With DFT (PBEsol), we obtain for tetragonal LiZn2ScSe4 (I-42m) (remark: without LO-TO splitting) a highest zone-center phonon of 355 cm-1.
Calculations on rhombohedral Ge7S5Se2 (R-3m) with DFT (PBEsol) (remark: without LO-TO splitting) yield a highest zone-center phonon of 253 cm-1.
With BEEF-vdW, we obtain for orthorhombic CdSiPBi (I212121) (+2.4% [010] uniaxial strain) (remark: without LO-TO splitting) a highest zone-center phonon of 395 cm-1.
With DFT-LDA, we obtain for orthorhombic CsKS2 (Imm2) (remark: without LO-TO splitting) a highest zone-center phonon of 482 cm-1.
With r²SCAN+D3(BJ), we obtain for antifluorite Li2Te ((001)-plane biaxial strain: -1.5%) (remark: without LO-TO splitting) a highest zone-center phonon of 328 cm-1.
With BLYP+D3(BJ)-ATM, we obtain for cubic BeZn3Te4 (P-43m) (remark: without LO-TO splitting) a highest zone-center phonon of 430 cm-1.
Calculations on tetragonal CaRhCoP2 (I-4m2) with DFT (PBEsol) (remark: without LO-TO splitting) yield a highest zone-center phonon of 374 cm-1.
With MACE-MPA-0 (machine-learned potential), we obtain for TaRhRu2 (I-4m2) (remark: without LO-TO splitting) a highest zone-center phonon of 180 cm-1.
Calculations on tetragonal ScTaO4 (I-4m2) (-1.5% [001] uniaxial strain) with PET-OMAD-S (machine-learned potential) (remark: without LO-TO splitting) yield a highest zone-center phonon of 673 cm-1.
With MACE-MPA-0 (machine-learned potential), we obtain for B2AsN (P-4m2) (+1.5% biaxial strain in the (001) plane, other dimensions held) (remark: doubtful: it relaxed to a cell whose proportions differ from the given one's by over 8%; without LO-TO splitting) a highest zone-center phonon of 760 cm-1.
Calculations on rhombohedral MgHfO3 (R-3) with DFT (PBEsol) (remark: without LO-TO splitting) yield a highest zone-center phonon of 660 cm-1.
Calculations on orthorhombic Hf3CO2 (Immm) with MACE-MPA-0 (machine-learned potential) (remark: without LO-TO splitting) yield a highest zone-center phonon of 544 cm-1.
With DFT (PBEsol), we obtain for hexagonal RbC (P-62m) (cell parameters taken from CsC) (remark: without LO-TO splitting) a highest zone-center phonon of 1818 cm-1.
With HSE06 hybrid DFT, we obtain for tetragonal GaAl4N2P3 (I-4m2) (remark: without LO-TO splitting) a highest zone-center phonon of 622 cm-1.
With DFT (PBEsol), we obtain for tetragonal Cs2Sr2PAs (P4mm) (remark: without LO-TO splitting) a highest zone-center phonon of 190 cm-1.
With PET-OMAD-S+D3(BJ) (machine-learned potential), we obtain for monoclinic CaZn2PI3 (Pm) (remark: without LO-TO splitting) a highest zone-center phonon of 391 cm-1.
Calculations on CuMn2InS4 (I-42m) with B3LYP (remark: without LO-TO splitting) yield a highest zone-center phonon of 303 cm-1.
With DFT-LDA, we obtain for Fe3Al (Fm-3m) (remark: doubtful: the run may have ended in a false, metastable or unconverged electronic or spin state; without LO-TO splitting) a highest zone-center phonon of 392 cm-1.
Calculations on monoclinic H4SnP2F2 (C2/m) with HSE06+D3(BJ) (remark: without LO-TO splitting) yield a highest zone-center phonon of 2521 cm-1.
Calculations on monoclinic Ba3MoO6 (C2/m) (+1.5% (001) biaxial strain, out-of-plane dimension fixed) with r2SCAN meta-GGA (remark: without LO-TO splitting) yield a highest zone-center phonon of 741 cm-1.
With HSE06 hybrid DFT, we obtain for tetragonal NiAlCu2 (I-4m2) (remark: without LO-TO splitting) a highest zone-center phonon of 297 cm-1.
Calculations on monoclinic GaAlB2P4 (Pm) with BLYP (remark: without LO-TO splitting) yield a highest zone-center phonon of 682 cm-1.
Calculations on α-AgGaO2 (R-3m) (-3% [0001] uniaxial strain) with DFT (PBEsol) (remark: without LO-TO splitting) yield a highest zone-center phonon of 694 cm-1. In the lab, unstrained AgGaO2 (3-layer polytype, R-3m) shows a highest zone-centre phonon of 674 cm⁻¹ (powder, Raman).
With rVV10, we obtain for MnSeF (P3m1) (remark: without LO-TO splitting) a highest zone-center phonon of 294 cm-1.
Calculations on monoclinic V4Ni (C2/m) with MACE-MPA-0 (machine-learned potential) (remark: without LO-TO splitting) yield a highest zone-center phonon of 239 cm-1.
With HSE06 hybrid DFT, we obtain for monoclinic Cu2NiSiO4 (P2/m) (-0.8% [001] uniaxial strain) (remark: without LO-TO splitting) a highest zone-center phonon of 813 cm-1.
With HSEsol, we obtain for orthorhombic ZrPt2 (Immm) (remark: without LO-TO splitting) a highest zone-center phonon of 171 cm-1.
With DFT (PBEsol), we obtain for cubic ZrPdAgSn (F-43m) (remark: without LO-TO splitting) a highest zone-center phonon of 154 cm-1.
With DFT (PBEsol), we obtain for Rb3AgTe (P63/m) (remark: without LO-TO splitting) a highest zone-center phonon of 192 cm-1.
With r²SCAN+D3(BJ), we obtain for α-KrF2 (I4/mmm) (at 2 GPa) (remark: without LO-TO splitting) a highest zone-center phonon of 499 cm-1.
Calculations on hexagonal IrSb (P63/mmc) with DFT (PBEsol) (remark: without LO-TO splitting) yield a highest zone-center phonon of 181 cm-1.
With r2SCAN meta-GGA, we obtain for tetragonal ZrO2 (P42/nmc) (+2% [001] uniaxial strain) (remark: without LO-TO splitting) a highest zone-center phonon of 644 cm-1. In the lab, unstrained ZrO2 (tetragonal, P42/nmc) shows a highest zone-centre phonon of 648 cm⁻¹ (powder, Raman spectroscopy).